GGA-PBEsol run on CuF (P6_3mc, no. 186) finished: D_calc = 6.177 g/cm³, average nearest-neighbor distance ⟨dNN⟩ = 1.904 angstrom, lattice parameter along the a axis = 2.753 angstrom, unit cell dimension c = 6.762 angstrom, average of the 4 shortest interatomic distances from the F site = 2.103 angstrom
rev-vdW-DF2 run on ordered Cd0.5Hg0.5S (P-6m2, no. 187) finished: D_calc = 5.524 g/cm³, average nearest-neighbor distance ⟨dNN⟩ = 2.494 angstrom, lattice parameter along the a axis = 4.227 angstrom, unit cell dimension c = 14.65 angstrom, average of the 4 shortest interatomic distances from the Hg site = 2.641 angstrom
r²SCAN run on ordered Ge0.3Si0.7 (I-4m2, no. 119) finished: D_calc = 3.301 g/cm³, average nearest-neighbor distance ⟨dNN⟩ = 2.377 angstrom, lattice parameter along the a axis = 3.893 angstrom, unit cell dimension c = 27.52 angstrom, average of the 4 shortest interatomic distances from the Ge site = 2.416 angstrom
GGA-PBEsol run on ZrTaNb2N4 (R-3m, no. 166) finished: D_calc = 9.879 g/cm³, average nearest-neighbor distance ⟨dNN⟩ = 2.193 angstrom, lattice parameter along the a axis = 3.127 angstrom, unit cell dimension c = 30.61 angstrom, average of the 6 shortest interatomic distances from the Zr site = 2.248 angstrom
GGA-PBE run on FeSb (P6_3/mmc, no. 194) (remark: not the ground state) finished: D_calc = 8.427 g/cm³, average nearest-neighbor distance ⟨dNN⟩ = 2.570 angstrom, lattice parameter along the a axis = 4.017 angstrom, unit cell dimension c = 5.010 angstrom, average of the 8 shortest interatomic distances from the Fe site = 2.603 angstrom [expt.: density = 8.05 g/cm³ (hexagonal, X-ray diffraction), a = 4.124, c = 5.173 Å (B8_1)]
GGA-PBEsol run on Cu3Pd3Sb2 (I-4m2, no. 119) finished: D_calc = 10.37 g/cm³, average nearest-neighbor distance ⟨dNN⟩ = 2.683 angstrom, lattice parameter along the a axis = 3.954 angstrom, unit cell dimension c = 15.43 angstrom, average of the 12 shortest interatomic distances from the Cu site = 2.765 angstrom
GGA-PBE run on Rb2HfF6 (P-3m1) finished: D_calc = 4.654 g/cm³, average nearest-neighbor distance ⟨dNN⟩ = 2.226 angstrom, lattice parameter along the a axis = 6.220 angstrom, unit cell dimension c = 4.935 angstrom, average of the 6 shortest interatomic distances from the Hf site = 2.012 angstrom [expt.: a = 6.134, c = 4.815 Å (diffraction)]
GGA-PBEsol run on ZnB2CGe (Pmn2_1, no. 31) finished: D_calc = 4.601 g/cm³, average nearest-neighbor distance ⟨dNN⟩ = 1.863 angstrom, lattice parameter along the a axis = 2.802 angstrom, length of lattice vector b = 9.646 angstrom, unit cell dimension c = 4.583 angstrom, average of the 9 shortest interatomic distances from the Zn site = 2.407 angstrom